Calculated properties

Q: What does PBEsol give for Al3P2As (Imm2)?
A: The minimum optical phonon frequency ω_min at the Γ point (imaginary modes negative) is 105.9 cm^-1, the average electronic part of the relative permittivity is 8.733, the average κL at 300 K is 40.97 W/(m·K), the isotropic average of the lattice thermal conductivity tensor at 300 K in the absence of isotopic disorder is 40.97 W/(m·K) and the mean long-wavelength refractive index is 2.955.

Q: What does MACE-MPA-0+D3(BJ) (machine-learned potential) give for rock salt calcium selenide (Fm-3m, #225) (uniaxially strained by +0.75% along [001])?
A: The V/N is 25.7 A^3/atom.

Task: estimate the PET-OMat-S (machine-learned potential) result for WVGeSi3 (P4mm, #99).
Answer: elastic stiffness c44 162.6 GPa, Poisson's ratio (Hill) 0.197, aggregate compressional wave velocity VP 6.756 km/s, aggregate shear-wave velocity VS 4.151 km/s and Debye temperature (elastic) 569.6 K

Task: estimate the PBEsol result for ordered Mg0.75Zn0.25F2 (Immm, #71) (remark: doubtful).
Answer: direction-averaged hole mass mh (harmonic mean) 2.088 mₑ

Task: estimate the PET-OMAD-S (machine-learned potential) result for stannite Cu2ZnGeTe4.
Answer: V/N 26.8 A^3/atom

Task: estimate the PBEsol result for sphalerite (zinc sulphide).
Answer: shear modulus (VRH average) 34.95 GPa, VRH Young's modulus 91.39 GPa, elastic stiffness c11 107.2 GPa, elastic stiffness c12 64.95 GPa and elastic stiffness c44 48.98 GPa
As measured, it has a shear modulus of 31.5 GPa (295 K, Voigt-Reuss-Hill average of measured elastic constants), a Young's modulus of 75 GPa (zincblende), a C11 of 107.9 GPa (cubic, single crystal, 298 K), a C12 of 65 GPa (cubic, single crystal) and a C44 of 46.2 GPa (cubic ZnS structure).

Q: What does PBEsol give for gold diantimonide (AuSb2) (Pa-3, #205) (8 GPa)?
A: The incompressibility is 127 GPa.

Q: What does r2SCAN give for ScYGaN3 (P3m1)?
A: The V/N is 11.8 A^3/atom.

Task: estimate the PBEsol result for gamma''-NbNi3.
Answer: density of states within about 0.2 eV of the Fermi energy 0.414 states/eV per atom, Fermi-surface average of vF 4.066 10⁵ m/s, shear modulus (VRH average) 99.63 GPa, VRH Young's modulus 261.6 GPa, elastic stiffness c11 323.0 GPa and elastic stiffness c12 202.3 GPa

Q: What does PET-MAD-S 1.6 (machine-learned potential) give for AuPd2In intermetallic (P-3m1, #164) (in the AuAg2In lattice)?
A: The incompressibility is 89 GPa.

Q: What does PBE+SOC give for B2 HfRu (Pm-3m)?
A: The V/N is 17.0 A^3/atom.
Measurements on it find a volume of 16.77 Å³/atom (diffraction).

Q: What does PBEsol give for bcc tantalum metal (+1% equibiaxial strain in (001), other strain components zero)?
A: The density of states within about 0.2 eV of the Fermi energy is 1.335 states/eV per atom, the Fermi-surface average of vF is 5.973 10⁵ m/s, the Drude ħω_p (rms average over x, y and z) is 8.882 eV, the intraband plasma frequency ωp (E ∥ ab) is 8.846 eV, the ωp ∥ c is 8.954 eV and the direction-averaged ρλ is 4.229 10⁻¹⁶ Ω m².
Measurements on unstrained Ta (Im-3m) find a plasma energy of 7.2 eV (295 K, Drude fit) and a plasma energy of 6.2 eV.